Calculated properties

GGA-PBEsol predicts that LiSrCuF6 (P312) (+1.5% uniaxial strain along [1-100]) (remark: without LO-TO splitting) has a highest-frequency Γ mode without LO–TO splitting of 494 cm⁻¹. PET-OMAD-S (machine-learned potential) gives LaRh2Si2N (I4/mmm) (under biaxial strain of +4.5% in the (100) plane) (remark: without LO-TO splitting) a highest-frequency Γ mode without LO–TO splitting of 814 cm⁻¹. HSE predicts that antiperovskite Ca3SnO (Pm-3m) (remark: without LO-TO splitting) has a highest-frequency Γ mode without LO–TO splitting of 290 cm⁻¹. GGA-PBEsol predicts that LaSbO4 (C2/c) (remark: without LO-TO splitting) has a highest-frequency Γ mode without LO–TO splitting of 708 cm⁻¹. GGA-PBEsol predicts that CaLa2HfO6 (R3) (remark: without LO-TO splitting) has a highest-frequency Γ mode without LO–TO splitting of 654 cm⁻¹. r²SCAN gives ordered MgS0.25Se0.75 (Pm-3m) (remark: without LO-TO splitting) a highest-frequency Γ mode without LO–TO splitting of 238 cm⁻¹. PET-MAD-S 1.6 (machine-learned potential) gives V4InSnC2 (P-6m2) (remark: without LO-TO splitting) a highest-frequency Γ mode without LO–TO splitting of 643 cm⁻¹. r²SCAN predicts that VC (Cmcm) (on the lattice of VB) (remark: without LO-TO splitting) has a highest-frequency Γ mode without LO–TO splitting of 489 cm⁻¹. r²SCAN predicts that Zn4SeS2Te (Cm) (+1.2% uniaxial strain along [100]) (remark: without LO-TO splitting) has a highest-frequency Γ mode without LO–TO splitting of 294 cm⁻¹. As measured, CaCN2 (R-3m) has a highest zone-centre phonon of 2031 cm⁻¹ (powder, IR absorption). GGA-PBEsol predicts that CaCN2 (P63/mmc) (remark: without LO-TO splitting) has a highest-frequency Γ mode without LO–TO splitting of 2217 cm⁻¹. Experiment gives unstrained SrTiO3 (cubic perovskite, Pm-3m) a highest zone-centre phonon of 546 cm⁻¹ (earlier experimental reports). r²SCAN gives SrTiO3 (P21/m) (under uniaxial strain of +1.5% in the [001] direction) (remark: without LO-TO splitting) a highest-frequency Γ mode without LO–TO splitting of 843 cm⁻¹. HISS predicts that CuInBi (P63mc) (remark: without LO-TO splitting) has a highest-frequency Γ mode without LO–TO splitting of 141 cm⁻¹. PET-MAD-S 1.6 (machine-learned potential) predicts that Cs2AuI (Cmcm) (remark: without LO-TO splitting) has a highest-frequency Γ mode without LO–TO splitting of 83 cm⁻¹. In the lab, BAs (F-43m) shows a highest zone-centre phonon of 697.7 cm⁻¹ (zinc blende, single crystal, Raman spectroscopy). r²SCAN gives c-BAs (remark: without LO-TO splitting) a highest-frequency Γ mode without LO–TO splitting of 697 cm⁻¹. HSE gives CrMoNi8 (P4/m) (remark: without LO-TO splitting) a highest-frequency Γ mode without LO–TO splitting of 281 cm⁻¹. r²SCAN gives MoS3 (Imma) (-2% biaxial strain in the (001) plane) (remark: without LO-TO splitting) a highest-frequency Γ mode without LO–TO splitting of 464 cm⁻¹. r²SCAN gives In3Ga2P4As (Imm2) (remark: without LO-TO splitting) a highest-frequency Γ mode without LO–TO splitting of 351 cm⁻¹. PET-MAD-S 1.6 (machine-learned potential) predicts that Mg2ZnSeTe2 (I-4m2) (remark: without LO-TO splitting) has a highest-frequency Γ mode without LO–TO splitting of 307 cm⁻¹. GGA-PBEsol gives LiAgGa2Te4 (I-42m) (remark: without LO-TO splitting) a highest-frequency Γ mode without LO–TO splitting of 355 cm⁻¹. PET-OMAD-S (machine-learned potential) predicts that InAl2P2As (Cm) (remark: without LO-TO splitting) has a highest-frequency Γ mode without LO–TO splitting of 432 cm⁻¹. In experiments on unstrained SiC (3-layer polytype, F-43m), the highest zone-centre phonon is 795 cm⁻¹ (Raman). GFN1-xTB (tight binding) predicts that SiC (P3m1) (under biaxial strain of +3% in the (11-20) plane) (remark: without LO-TO splitting) has a highest-frequency Γ mode without LO–TO splitting of 705 cm⁻¹. GGA-PBEsol predicts that Hf2CrIn (P4/mmm) (uniaxially strained by +2.4% along [100], zero transverse strain) (remark: doubtful: differences from other cells or methods may come from unequal k-meshes, smearings or other settings; without LO-TO splitting) has a highest-frequency Γ mode without LO–TO splitting of 200 cm⁻¹. r²SCAN gives CrB-type NbB (Cmcm) (-0.8% biaxial strain in the (001) plane) (remark: without LO-TO splitting) a highest-frequency Γ mode without LO–TO splitting of 592 cm⁻¹. r²SCAN predicts that Zr2Co3Al (R-3m) (remark: without LO-TO splitting) has a highest-frequency Γ mode without LO–TO splitting of 429 cm⁻¹.